Simulation summary

In the lab, Na2GeTeO6 (P-31c) shows a volume of 11.96 Å³/atom (diffraction). With r²SCAN, we obtain for Na2GeTeO6 in P21/c a volume of 10.3 Å³ per atom.
Calculations on CoMn$_{3}$Si in Cmcm with r2SCAN+rVV10 (remark: the magnetic order is undecided) yield a largest atomic moment of 3.31 μB, a magnetisation of 0.36 T and a size of the spin polarisation at Fermi level of 3 %.
With r2SCAN+rVV10, we obtain for PtRb$_{2}$Cl$_{5}$ in P4/mmm a net moment of 0.00 μB per atom.
With HSE, we obtain for KGeBr3 in P21/m a theoretical band gap of 3.83 eV.
Calculations on NSF in P1 with r2SCAN+D4 yield an energy above competing phases of 274 meV/atom.
Calculations on 4H-MnSrO$_{3}$ in P6$_{3}$/mmc with r2SCAN+U+rVV10 yield an energy of formation of -2.57 eV per atom.
With r²SCAN, we obtain for ReMnCa$_{2}$O$_{6}$ in R3 a density of 5.86 g/cm³ and a cohesive energy of 5.68 eV/atom.
Calculations on ReHgCuO$_{4}$ in F-43m with r²SCAN yield a density of 5.51 g/cm³, an energy above competing phases of 44 meV/atom and a cohesive energy of 4.51 eV/atom.
Calculations on tetragonal Ra$_2$BiPaO$_6$ in #87 with r²SCAN yield a density of 9.10 g/cm³ and a cohesive energy of 5.78 eV/atom.
Calculations on PdRhCo$_{6}$ in P-6m2 with r²SCAN yield a density of 9.93 g/cm³, an energy above competing phases of 25 meV/atom, a cohesive energy of 4.72 eV/atom and a states at Fermi level of 0.82 per eV per atom.
Calculations on TiICl$_{2}$ in C2/m (bands: r2scan, kelvin: 600) with r2SCAN+DMFT on the frontier bands at 600 K, paramagnetic yield a paramagnet's gap by DMFT on the frontier bands of 2.4 eV and a paramagnet's lasting local moment along one axis by DMFT on the frontier bands of 1 μB.
Calculations on Tl$_{2}$SiS$_{3}$ in P-1 with r²SCAN yield a net moment of 0.00 μB per atom.
With r²SCAN, we obtain for Mo$_{2}$MgEuN$_{4}$ in P-3m1 a bulk modulus of 244 GPa.
Calculations on BaCo3O4 in P2/m with r2SCAN+U yield a net moment of 0.00 μB per atom.
Calculations on GdRbF$_{4}$ in P-6 with GGA-PBE yield a net moment of 1.17 μB per atom.
Calculations on MgSO$_{3}$·5H$_{2}$O in P1 with r2SCAN+rVV10 yield a volume of 8.1 Å³ per atom.
With r²SCAN, we obtain for CoHfGe in Pnma an energy of formation of -0.63 eV per atom.
Calculations on Cs$_{2}$PoF$_{6}$ in Fm-3m with HSE yield a theoretical least direct gap of 6.48 eV.
With r²SCAN, we obtain for CuBi$_{2}$AgSe$_{4}$ in Imma an energy of formation of -0.25 eV per atom.
With r²SCAN, we obtain for ordered Cs$_{0.5}$Li$_{1.5}$Te in C2/m a net moment of 0.00 μB per atom.
With HSE, we obtain for PtCs$_{2}$ICl$_{3}$ in Amm2 a net moment of 0.00 μB per atom.
Calculations on Ti4Ni9Pd3 in P-3m1 with r²SCAN yield a net moment of 0.00 μB per atom.
Calculations on Pb$_{3}$Cs$_{4}$P$_{4}$S$_{15}$ in P1 with r²SCAN yield a density of 3.70 g/cm³ and a cohesive energy of 3.48 eV/atom.
With r²SCAN, we obtain for InTlNa$_{2}$ in F-43m a net moment of 0.00 μB per atom.
Calculations on MgBaSbF in P4/nmm with r²SCAN yield an energy of formation of -2.21 eV per atom.
With r2SCAN+rVV10, we obtain for NaH$_{2}$BS$_{3}$O$_{12}$ in P1 a net moment of 0.00 μB per atom.
Calculations on MoPO4 in Amm2 with GGA-PBE yield a largest atomic moment of 1.00 μB, a magnetisation of 0.00 T and a lead of parallel spins over the best other order of -237 meV per magnetic atom.
Calculations on perovskite CrScO$_{3}$ with r2SCAN+U yield a largest altermagnetic splitting of 0.14 eV, a mean altermagnetic splitting of 0.022 eV and a lead of the best altermagnetic order over the best other of 1.7 meV per magnetic atom.
Calculations on Hg$_{3}$Mg$_{14}$Ce$_{2}$ in R-3m with GGA-PBE yield a density of 4.57 g/cm³, an energy above competing phases of 11 meV/atom, a cohesive energy of 1.71 eV/atom and a states at Fermi level of 1.54 per eV per atom.
Calculations on Ac$_{2}$Rb$_{2}$SeS$_{3}$ in Pm (gap: G0W0, wavelength: 589, thickness: 500) with an independent-particle absorption spectrum (r2SCAN+rVV10, shifted to G0W0's gap) yield a theoretical height of the onset of absorption above the band gap of 0.14 eV, a spread of the onset of absorption between polarisations of 0.12 eV, an absorption coefficient at 589 nm of 0.00 per μm, a limiting solar efficiency of a film 500 nm thick of 0.0 %, a refractive index at 589 nm of 2.07 and a birefringence at 589 nm of 0.090.
Calculations on B2 CuY with r²SCAN yield a volume of 20.8 Å³ per atom.
With GGA-PBE, we obtain for Mn$_{3}$NaO$_{6}$ in Cm a largest atomic moment of 3.63 μB, a magnetisation of 0.21 T and a lead of parallel spins over the best other order of -60 meV per magnetic atom.